Task: estimate the HSE result for N4Sn2Zr [R3m].
Answer: calculated smallest direct gap 2.013 eV

Q: What does r2SCAN+D3(BJ)-ATM give for HfO4Zn2 [C2/m]?
A: The calculated smallest direct gap is 3.338 eV.

Q: What does GGA-PBEsol give for Cu2Se3Si [Cc]?
A: The calculated smallest direct gap is 0.297 eV.

Q: What does WC give for anticotunnite dilithium oxide?
A: The calculated smallest direct gap is 5.640 eV.

Q: What does PBE0-1/3 give for S2Sb2SnTe2 [R3m] (+0.8% uniaxial strain along [1-100])?
A: The calculated smallest direct gap is 0.463 eV.

Task: estimate the HSE result for CdZn3S4 [Amm2] (-1.6% biaxial strain in the (001) plane).
Answer: calculated smallest direct gap 2.826 eV
Measurements on Cd0.25Zn0.75S (alloy, P63mc) find a band gap of 3.2 eV (film, optical absorption).

Task: estimate the HSE result for BrCs2I3Pb [Immm] (+1.6% biaxial strain in the (001) plane, other dimensions held).
Answer: calculated smallest direct gap 2.559 eV

Task: estimate the HSE result for CsKNa2Te2 [P4mm] (+1.2% biaxial strain in the (110) plane).
Answer: calculated smallest direct gap 2.656 eV, energy relative to the unstrained cell 1.023 meV/atom and mean in-plane stress, positive in tension 0.347 GPa